Simulation summary

Compound	Space group	System	Method	Calculated band gap [eV]	experiment
Y2AgSe	Cmcm	(110) surface, 7.8 Å film	HSE06	0.00	-
Hf5RuRh4	-	(110) slab, about 9 Å thick	HISS	0.00	-
SrCa2Au3	No. 123	(110) face, 7.7 Å film	HSE06	0.00	-
ordered In0.8Ga0.2As	No. 160	(11-20) face, 8.5 Å film	HSE06	1.53	In0.8Ga0.2As (alloy, zinc blende, F-43m): band gap = 0.52 eV (film, 300 K, photoluminescence)
BiSb3S2Se4	No. 6	-	HISS	0.76	-
Pt4Pd3Al	No. 69	-	HSE06	0.00	-
Ba2La4As3N2	No. 139	-	PBEsol	0.00	-
TiBr2I	No. 40	-	PBEsol+DMFT	0.00	-
Pb5Sn2S7	No. 2	(010) face, 13.0 Å film	HSE12s	1.27	-
BaSr3O8	Fmmm	-	PBEsol	2.06	-
AlB2-type hafnium diboride	-	(10-11) face, 10.6 Å film	HSE06	0.00	bulk HfB2 (P6/mmm): band gap = 0 eV (a metal, no gap)
RuBiSb	P21/c	(010) surface, 13.6 Å film	AM05	0.00	-
Hf4Ti2SiGe3	No. 8	-	PBEsol	0.00	-
NiAl5	P4/mmm	(110) surface, 5.9 Å film	HISS	0.00	-
Pt3Ag	No. 166	(11-20) face, 5.5 Å film	r2SCAN	0.00	-
Ga2BN3	No. 38	-	LDA	2.47	-